Simulation summary

## AgMg2GaS4 (I-42m)
r2SCANh results
remark: without LO-TO splitting
highest zone-center phonon frequency: 358 cm⁻¹

## KCuO (I4/mmm)
r2SCAN results
remark: without LO-TO splitting
highest zone-center phonon frequency: 606 cm⁻¹

## cubic ZnSe
r2SCAN results
remark: without LO-TO splitting
highest zone-center phonon frequency: 204 cm⁻¹
experimental value: highest zone-centre phonon = 205 cm⁻¹ (zinc blende, powder, 300 K, Raman scattering)

## Mo2As2O9 (Pbcn)
r2SCANh results
remark: without LO-TO splitting
highest zone-center phonon frequency: 1047 cm⁻¹

## LiBi3O6 (R3)
r2SCANh results
remark: without LO-TO splitting
highest zone-center phonon frequency: 599 cm⁻¹

## CaAl2O4 (Fd-3m)
r2SCAN results
remark: without LO-TO splitting
highest zone-center phonon frequency: 782 cm⁻¹

## La4Ti5Te3O24 (P1)
r2SCANh results
remark: without LO-TO splitting
highest zone-center phonon frequency: 799 cm⁻¹

## TiSi2O6 (C2/c)
HSE06 results
remark: without LO-TO splitting
highest zone-center phonon frequency: 1140 cm⁻¹

## TlBH4 (F-43m)
r2SCAN0 results
remark: without LO-TO splitting
highest zone-center phonon frequency: 2353 cm⁻¹

## Tb2SnSe4 (P2/m)
HSE06 results
remark: without LO-TO splitting
highest zone-center phonon frequency: 175 cm⁻¹

## SrDy2O4 (Pnma)
r2SCAN0 results
remark: without LO-TO splitting
highest zone-center phonon frequency: 638 cm⁻¹

## CsErHgSe3 (Cmcm)
HSEsol results
remark: without LO-TO splitting
highest zone-center phonon frequency: 205 cm⁻¹

## Zr3GeO8 (I-42m)
PBE0 results
remark: without LO-TO splitting
highest zone-center phonon frequency: 779 cm⁻¹

## KTlBr4 (Pnna)
r2SCANh results
remark: without LO-TO splitting
highest zone-center phonon frequency: 206 cm⁻¹

## trirutile ZnSb2O6
r2SCAN results
remark: without LO-TO splitting
highest zone-center phonon frequency: 789 cm⁻¹

## Gd3InO6 (R-3)
r2SCAN+rVV10 results
remark: without LO-TO splitting
highest zone-center phonon frequency: 600 cm⁻¹

## Ti3O3N2 (Cmcm)
r2SCAN results
remark: without LO-TO splitting
highest zone-center phonon frequency: 742 cm⁻¹

## AgBi3O6 (P2/m)
r2SCANh results
remark: without LO-TO splitting
highest zone-center phonon frequency: 592 cm⁻¹

## defect chalcopyrite HgIn2Te4
r2SCAN+rVV10 results
remark: without LO-TO splitting
highest zone-center phonon frequency: 178 cm⁻¹

## Magnéli phase V5O9
PBEsol+U results
remark: without LO-TO splitting
highest zone-center phonon frequency: 723 cm⁻¹

## BaAu2GeSe4 (I222)
r2SCAN+rVV10 results
remark: without LO-TO splitting
highest zone-center phonon frequency: 272 cm⁻¹

## Mg2GaSbO6 (R3)
r2SCAN results
remark: without LO-TO splitting
highest zone-center phonon frequency: 693 cm⁻¹

## KNdO2 (R-3m)
r2SCANh results
remark: without LO-TO splitting
highest zone-center phonon frequency: 454 cm⁻¹

## CuAu-ordered InGaP2
B3LYP results
remark: without LO-TO splitting
highest zone-center phonon frequency: 335 cm⁻¹
experimental value: InGaP2 (alloy, F-43m): highest zone-centre phonon = 372 cm⁻¹ (infrared transmission)